Computed values

Within PBE0@PBE, the hexagonal GeO$_{2}$ (0001) surface (film thickness 5.7 Å) is found to have an E$_{vac}$ − E$_{CBM}$ of 5.51 eV.

An atomically thin sheet of ε-InSe [P-6m2, No. 187] (3L) was studied in LDA, where its E$_{vac}$ − E$_{CBM}$ equals 4.82 eV. In the lab, InSe (layered, R3m) shows an electron affinity of 4.45 eV (few layers).

the rhombohedral ordered Mg$_{0.5}$Zn$_{0.5}$Te (11-20) surface [R3m, No. 160] (film thickness 8.8 Å) was studied in PBEsol, where its E$_{vac}$ − E$_{CBM}$ equals 3.44 eV.

Within r2SCAN, the hexagonal Li$_{3}$P (11-20) surface [P6$_{3}$/mmc, No. 194] (film thickness 8.5 Å) is found to have an E$_{vac}$ − E$_{CBM}$ of 2.80 eV.